Simulation summary

Formula & Space group & Case & Method & Remark & Result & experiment \\
\hline
zinc-blende Si$_{0.5}$Ge$_{0.5}$ & - & - & r²SCAN & - & K$_0$ 84 GPa & - \\
SnGeSi$_2$O$_8$ & No. 47 & - & MACE-MPA-0 (machine-learned potential) & - & K$_0$ 229 GPa & - \\
L10 MnGa & P4/mmm & at 3 GPa & r²SCAN & - & magnetic moment 1.41 μB/atom & - \\
ZnLa$_2$P$_2$Te & No. 187 & (0001) in-plane biaxial strain of +1.5% & GGA-PBE & - & computed direct band gap 1.639 eV & - \\
ScNbO4 & Cmmm & - & GGA-PBE & without LO-TO splitting & highest Γ-point phonon frequency 773 cm^-1 & - \\
MgHgO2 & P3m1 & - & SevenNet-l3i5 (machine-learned potential) & - & V/N 15.3 Å³ per atom & - \\
Cd$_2$SnGeO$_6$ & No. 146 & - & B3LYP & - & computed band gap 2.57 eV & - \\
Nb$_6$PtPd & No. 123 & (110) in-plane biaxial strain of +0.5% & GGA-PBE & - & V/N 17.4 Å³ per atom & - \\
PdPtSn$_2$ & No. 31 & sheared by +3% between the [010] and [100] axes & GGA-PBEsol & - & density of states within about 0.2 eV of the Fermi energy 0.250 states/eV per atom; energy difference ΔE with respect to the unstrained lattice 4.347 meV atom⁻¹; shear component of the stress tensor 2.411 GPa & - \\
Zn3SSeTe & P3m1 & +0.75% biaxial strain in the (0001) plane & GW (G0W0@PBE) & - & computed band gap 0.86 eV & - \\
Ta3Al5 & Pmmm & +1.2% biaxial strain in the (010) plane & GGA-PBE & - & density of states within about 0.2 eV of the Fermi energy 0.483 states/eV per atom; energy difference ΔE with respect to the unstrained lattice 2.951 meV atom⁻¹; average in-plane stress (tensile positive) 2.428 GPa & - \\
Al5GaN6 & P31m & - & GGA-PBEsol & - & computed direct band gap 3.716 eV & - \\
In5N2As3 & C2 & - & DFT-LDA & - & V/N 21.7 Å³ per atom & - \\
TiO$_2$(B) & No. 12 & - & GGA-PBE & - & min. O–1NN distance 1.774 angstrom; longest O bond length in the first coordination shell 2.161 angstrom & - \\
L12 Fe$_3$Ni & - & - & GGA-PBEsol & doubtful & ν$_H$ 0.244; speed of sound (longitudinal, polycrystalline) 5.677 km/s; isotropic aggregate V$_S$ 3.302 km/s; Debye temperature from elastic constants 498.0 K & - \\
HfZrN2 & P-6m2 & - & PET-OMat-S (machine-learned potential) & - & V/N 11.9 Å³ per atom & - \\
Tl$_2$SrPbI$_6$ & No. 12 & (001) in-plane biaxial strain of -4.5% & GGA-PBEsol & - & computed direct band gap 2.268 eV & - \\
PtAs$_2$ & No. 164 & - & PBE+D3(BJ) & - & lowest Γ-point phonon frequency excluding acoustic modes (imaginary reported as negative) 130.3 cm^-1 & - \\
TlFeO3 & R-3c & - & WC & - & magnetic moment 0.61 μB/atom & - \\
WS$_2$ & No. 194 & - & optB88-vdW & - & lowest Γ-point phonon frequency excluding acoustic modes (imaginary reported as negative) 25.87 cm^-1 & - \\
L10 PtFe & - & - & GGA-PBEsol & - & density of states within about 0.4 eV of the Fermi energy 1.117 states/eV per atom; maximum site-projected spin moment 2.878 μB & ordered moment 2.8 μB (for Fe, by neutron diffraction, on a bulk sample) \\
pyrochlore Y$_2$Mn$_2$O$_7$ & - & - & LDA+U & - & magnetic moment 0.55 μB/atom & saturation moment per atom 0.4818 μB (powder, 5 K, magnetization versus field) \\
ScBP$_2$ & No. 38 & - & r²SCAN & - & density of states within about 0.4 eV of the Fermi energy 0.187 states/eV per atom & - \\
AgCrSeTe & No. 160 & - & GGA-PBEsol & - & lowest Γ-point phonon frequency excluding acoustic modes (imaginary reported as negative) 48.46 cm^-1 & - \\
Ta3NbO10 & Amm2 & - & r2SCAN+SOC & - & computed band gap 3.20 eV & - \\
Hf3V2N5 & R-3m & on the lattice of Hf3Ti2N5 & GGA-PBE & - & average nearest-neighbor distance 2.198 angstrom; ⟨d$_{NN}$⟩ (V site, 6-fold coordination) 2.159 angstrom & - \\
NiSi2 & Fm-3m & +3.6% uniaxial strain along [001], other dimensions held & GGA-PBEsol & without LO-TO splitting & highest Γ-point phonon frequency 319 cm^-1 & - \\
InGa3Al2P6 & P3m1 & - & revPBE+D3(BJ) & - & formation enthalpy -0.36 eV atom⁻¹ & - \\
NbW3S8 & Cm & - & rev-vdW-DF2 & - & density of states within about 0.4 eV of the Fermi energy 0.319 states/eV per atom & - \\
ordered GaTe$_{0.5}$Se$_{0.5}$ & - & ultrathin sheet & HSE06@PBE & doubtful & ionisation energy 5.88 eV & - \\
GeSb$_2$Se$_2$Te$_2$ & No. 160 & +2% strain applied along the [11$\bar{2}$0] axis & rev-vdW-DF2 & - & avg. transverse strain ε$_T$ -0.679 % & - \\
LaScAl2O6 & R32 & - & MACE-MPA-0+D3(BJ) (machine-learned potential) & - & V/N 10.3 Å³ per atom & - \\